DFT results

TiNb11 in Cmmm, -3% strain applied along the [100] axis; DFT-HSE06; calculated band-gap energy: 0.0 eV
Zr8MnNi in C2/m, +1.5% strain applied along the [010] axis; DFT-r2SCAN; calculated band-gap energy: 0.0 eV
fluorine (F) in Cmce, pressure: 4 GPa; B3LYP; calculated band-gap energy: 6.3 eV
RhCo3Ni2Ga6 in I4/mmm; HISS; calculated band-gap energy: 0.0 eV
Co8InSiAl6 in Fmmm; DFT-PBEsol; calculated band-gap energy: 0.0 eV
niobium diselenide (NbSe2) in P42/mnm; WC; calculated band-gap energy: 0.0 eV [observed: NbSe2 (P63/mmc): band gap = 0 eV (a metal, no gap)]
C2H6Cd in P21/c, pressure: 2 GPa; DFT (LDA); calculated band-gap energy: 3.7 eV
Li2TeCl6 in P-31m, P-31m atomic arrangement with 67% mixed pairs; HSE12; calculated band-gap energy: 3.7 eV
γ-TiCu, +0.75% shear deformation between [110] and [001]; DFT-HSE06; calculated band-gap energy: 0.0 eV
LaCuSO in R3m; DFT-HSE06; calculated band-gap energy: 3.2 eV [observed: LaCuSO (ZrCuSiAs type, P4/nmm): band gap = 3.1 eV (direct)]
Ta2ReS6 in Cm; vdW-DF-C09; calculated band-gap energy: 0.0 eV
tellurantimony (antimony telluride), +1.2% shear deformation between [11-20] and [1-100]; r2SCAN+D3(BJ); calculated band-gap energy: 0.3 eV [observed: unstrained Sb2Te3 (tetradymite, R-3m): band gap = 0.3 eV (298 K)]
Ni7CuN2 in P4/mmm; DFT-HSE06; calculated band-gap energy: 0.0 eV
phosphorus pentoxide (P2O5) in P63/mmc; rev-vdW-DF2; calculated band-gap energy: 1.5 eV [observed: P2O5 (amorphous): optical gap = 8.6 eV (UV absorption edge)]
CuAgAl2S3Te in Pm; SCAN0; calculated band-gap energy: 2.1 eV
CoNiV2Sb4 in P-3m1, under biaxial strain of +1.5% in the (0001) plane, other dimensions fixed; DFT-r2SCAN; calculated band-gap energy: 0.0 eV
C2H7N3O2 in P-1, pressure: 1 GPa; HISS; calculated band-gap energy: 5.6 eV
C6H4BrNO in P21/c, at 4 GPa; DFT (LDA); calculated band-gap energy: 2.2 eV
ScCuP2Se6 in P-31c; r2SCAN+D3(BJ); calculated band-gap energy: 0.9 eV
BaCu2O3 in Cmmm; DFT-r2SCAN; calculated band-gap energy: 0.0 eV
tungsten (W) in Im-3m, -2.25% [111] uniaxial strain, lateral dimensions fixed; DFT-HSE06; calculated band-gap energy: 0.0 eV [observed: unstrained W (Im-3m): band gap = 0 eV (a metal, no gap)]
La2Fe4RhB4 in Fmmm; PBEsol+SOC; calculated band-gap energy: 0.0 eV
CsRbCdFeH6 in P3m1; DFT-HSE06; calculated band-gap energy: 3.4 eV
1T-hafnium disulfide in P-3m1, +2% [0001] uniaxial strain, lateral dimensions fixed; DFT-r2SCAN; calculated band-gap energy: 1.3 eV [observed: unstrained HfS2 (P-3m1): band gap = 1.96 eV (indirect)]
CdRuNi2C in P4/mmm, +4.5% strain applied along the [100] axis; DFT-HSE06; calculated band-gap energy: 0.0 eV
AgAuZnSiTe4 in I-4; DFT-HSE06; calculated band-gap energy: 0.7 eV
Sr3LiPd3 in Cmcm, +5.4% shear deformation between [010] and [100]; DFT-HSE06; calculated band-gap energy: 0.0 eV
AgAsSeS in R3m; DFT-HSE06; calculated band-gap energy: 0.6 eV
Ni3Cu2Zn3 in Immm, -1.5% biaxial strain in the (001) plane; DFT-r2SCAN; calculated band-gap energy: 0.0 eV
cubic magnesium hexafluorozirconate; HISS; calculated band-gap energy: 10.4 eV
ZrMnSb in P4/nmm; DFT-PBEsol; calculated band-gap energy: 0.0 eV
TaNb2Ni2Al7 in Cm, pressure: 8 GPa; DFT-HSE06; calculated band-gap energy: 0.0 eV